Simulation summary

When Ba₂SmInSe₅ (#36) is calculated with AM05, the formation energy is -1.62 eV atom⁻¹. Measurements on Cu2GeS3 (Cc) find a band gap of 1.65 eV (powder, 295 K, quantum-efficiency edge). We ran PBE0 on monoclinic copper germanium sulfide and found that its theoretical lowest direct bandgap is 2.02 eV. When MoSi2-type OsAl₂ is calculated with r²SCAN+rVV10, the theoretical lowest direct bandgap is 1.48 eV. Experiment gives YMg (Pm-3m) a volume of 27.37 Å³/atom (diffraction). When B2 YMg (#221) is calculated with r²SCANh, the atomic volume is 27.9 A^3/atom. In experiments on CuFeO2 (R-3m), the band gap is 1.5 eV (p-type). When rhombohedral cuprous ferrite is calculated with B3LYP, the theoretical band-gap energy is 2.15 eV. We ran PBE0 on Be₂(BO₃)(OH) (#61) and found that its εs is 4.6. When CaSi2O5 (C2/c) is measured, the bulk modulus is 178.2 GPa (titanite structure, A2/a, isothermal, high-pressure phase, K' fixed at 4, high-pressure X-ray diffraction). We ran PBE on titanite-type CaSi₂O₅ and found that its bulk modulus is 161 GPa. When Tl₂CeP₂S₇ (#14) is calculated with PBE0, the theoretical band-gap energy is 3.98 eV. In the lab, GdRh2 (Fd-3m) shows a net moment of 2.33 μB/atom (roughly, by magnetic measurements). When cubic Laves phase GdRh₂ is calculated with PBE+D3, the total magnetic moment per atom is 2.34 μB/atom. In experiments on Mo5Si3 (I4/mcm), the volume is 14.17 Å³/atom (diffraction). We ran revPBE+D3 on tetragonal Mo5Si3 (I4/mcm) and found that its atomic volume is 13.7 A^3/atom. When sperrylite (platinum diarsenide) is calculated with PBE+D3, the isotropic modulus of rigidity is 90.4 GPa, the polycrystalline Young's modulus E is 226 GPa, the ν (polycrystalline) is 0.251, the C11 is 319 GPa, the C12 is 67.7 GPa and the C13 is 67.7 GPa. We ran rev-vdW-DF2 on Heusler Co2TiAl (Fm-3m) and found that its atomic volume is 12.2 A^3/atom.